Formula  Space group  Case  lab value  Functional  K0 [GPa]
Nb  Im-3m  -  bulk modulus 171.8 GPa (bcc, single crystal)  CHGNet 0.3.0 (machine-learned potential)  132
Ge3C  P3m1  -  -  GFN1-xTB (tight binding)  94
Al3Ag  Pm-3m  -  -  MACE-MPA-0 (machine-learned potential)  78
Y3PbC  Pm-3m  -  -  LDA  91
TaWCo6  P4/mmm  -  -  GGA-PBEsol  291
Pt  Fm-3m  -  bulk modulus 278 GPa (compressibility)  MEAM (force field)  289
Heusler MnNi2In  -  in the MnCu2In lattice  -  GGA-PBE  92
FePt2Ni  Pmmm  -  -  SevenNet-l3i5 (machine-learned potential)  182
beta′-TiNi2Al  -  -  -  EAM (force field)  106
ordered ZnIn0.5Al1.5O4  Cm  -  -  MACE-MPA-0 (machine-learned potential)  177
GaScO3  R3  -  -  GGA-PBEsol  163
ordered HgS0.25Se0.5Te0.25  Cm  -  -  Stillinger-Weber (force field)  52
GeSn3  P-4m2  -  -  PET-MAD-S 1.6 (machine-learned potential)  44
rock-salt NaF  Fm-3m  -  bulk modulus 48.5 GPa  PET-OMAD-S (machine-learned potential)  46
Sr2ZrPbO6  P4/mmm  -  -  SevenNet-l3i5 (machine-learned potential)  132
MgTaO3  Pm-3m  -  -  GGA-PBE  195
Li3Ag  Fm-3m  -  -  GGA-PBE  26
Li2AuGe  F-43m  -  -  GGA-PBEsol  72
perite (PbBiO2Cl)  -  -  PbBiO2Cl (tetragonal Sillen X, I4/mmm): bulk modulus 56 GPa (powder, 300 K, high-pressure synchrotron XRD)  LDA  62
Cd4Hg2S3Se3  P3m1  -  -  PET-OMat-S (machine-learned potential)  47
Hg3ZnTe4  P-4m2  -  -  LDA  49
ordered CsSnBr1.5I1.5  Pmmm  -  -  LDA  22
HfNbO4  P21/c  -  -  SevenNet-0 (machine-learned potential)  204
Ni5AuZn6  Pmmm  -  -  GGA-PBEsol  167